compound  space group  system  functional  remark  result  measured
Bi<sub>2</sub>I<sub>2</sub>P<sub>2</sub>Sn  R3m, no. 160  at p = 1.5 GPa  rev-vdW-DF2  -  density of states within about 0.2 eV of the Fermi level 0.548 states/eV per atom  -
CLiNi<sub>3</sub>  Pm-3m, no. 221  -  GGA-PBE  -  density 6.101 g/cm³; mean distance to the nearest neighbour 2.035 Å; lattice constant a 3.758 Å; mean distance from the Li site to its 12 nearest neighbours 2.657 Å  -
ordered W<sub>0.75</sub>Mo<sub>0.25</sub>O<sub>3</sub>  I4mm, no. 107  +1% strain applied along the [110] axis  DFT-LDA  -  volume 13.7 Å³/atom  -
ordered Mg<sub>0.25</sub>Cd<sub>0.75</sub>S<sub>0.5</sub>Te<sub>0.5</sub>  P3m1, no. 156  -  GGA-PBE  -  volume 30.1 Å³/atom  -
Li<sub>2</sub>N<sub>2</sub>Th  P-3, no. 147  -  r²SCAN+rVV10  -  volume 12.9 Å³/atom  volume = 13.11 Å³/atom (diffraction)
AlCu<sub>2</sub>Ni  F-43m, no. 216  using the Cu<sub>2</sub>NiSn cell parameters  GGA-PBE  -  net moment 0.00 μB/atom  -
AlCo<sub>4</sub>Eu  P6/mmm, no. 191  -  PBE+U  -  net moment 0.36 μB/atom  -
ordered Ba<sub>0.5</sub>Ca<sub>0.5</sub>SnO<sub>3</sub>  P4/mmm, no. 123  -  r²SCAN  doubtful: the result may owe much to the strain of another method's geometry  theoretical band gap 2.57 eV  -